- Si7Ge2Sn5 in R3m, no. 160, at 3 GPa: HSE computed minimum direct band gap 0.509 eV
- Y4C3 in I-43d, no. 220, at 4.5 GPa: GGA-PBEsol computed minimum direct band gap 0.156 eV
- C8H18N2O4 in C2/m, no. 12: sX-LDA computed minimum direct band gap 6.825 eV
- SnV2O6 in C2/c, no. 15, on the lattice of Ta2SnO6: r²SCAN computed minimum direct band gap 1.134 eV
- tetragonal strontium hafnate in I4/mcm, no. 140, -0.75% uniaxial strain along [110]: GLLB-SC computed minimum direct band gap 7.235 eV; vs experiment: SrHfO3 (Pnma): band gap 6.1 eV (film, spectroscopic ellipsometry)
- SbNS2Cl6 in Immm: r²SCAN+D3(BJ) computed minimum direct band gap 1.868 eV
- zirconium triselenide (ZrSe3) in Cmcm, no. 63, at 2 GPa: SCAN+rVV10 computed minimum direct band gap 0.630 eV
- NbY3O7 in Pnma, no. 62, on the lattice of La3NbO7: LDA computed minimum direct band gap 2.867 eV
- chalcopyrite ZGP, +3% uniaxial strain along [110], other dimensions held: HSE computed minimum direct band gap 1.947 eV, strain energy per atom 8.728 meV/atom, applied uniaxial stress (σ > 0 for tension) 4.487 GPa; vs experiment: unstrained ZnGeP2 (I-42d): smallest direct gap 2.34 eV (300 K, reflectance spectra)
- CuBaPSe4 in I-4, no. 82, on the lattice of BaCuPS4: GGA-PBEsol computed minimum direct band gap 1.012 eV
- NiZnC6N6 in Fm-3m: HSE computed minimum direct band gap 5.226 eV
- MgO in R3m: HSE computed minimum direct band gap 5.248 eV; vs experiment: MgO (rock-salt, Fm-3m): band gap 7.8 eV (approximate)
- xenon (Xe) in P6_3/mmc, no. 194, at 2 GPa: GLLB-SC computed minimum direct band gap 9.925 eV; vs experiment: Xe (Fm-3m) at ambient pressure: band gap 9.3 eV (exciton series limit in absorption and reflection)
- Ba2GeSe4 in P2_1/m, no. 11, +3% biaxial strain in the (100) plane, other dimensions held: HSE computed minimum direct band gap 2.523 eV
- InB3N2P2 in Pmm2, no. 25, +1.5% biaxial strain in the (010) plane: HSE computed minimum direct band gap 0.819 eV, median energy of optical transitions 2.738 eV
- ordered In0.2Al0.8Sb in Imm2, no. 44: evGW0@r²SCAN computed minimum direct band gap 1.689 eV